According to PBEsol, cubic AlAg [Pm-3m] has a cell volume per atom of 16.1 A^3/atom. In experiments on AlAg (R-3m), the volume is 17.18 Å³/atom (diffraction).
According to LDA, orthorhombic Pd2NiZn [Pmm2] has a cell volume per atom of 12.8 A^3/atom.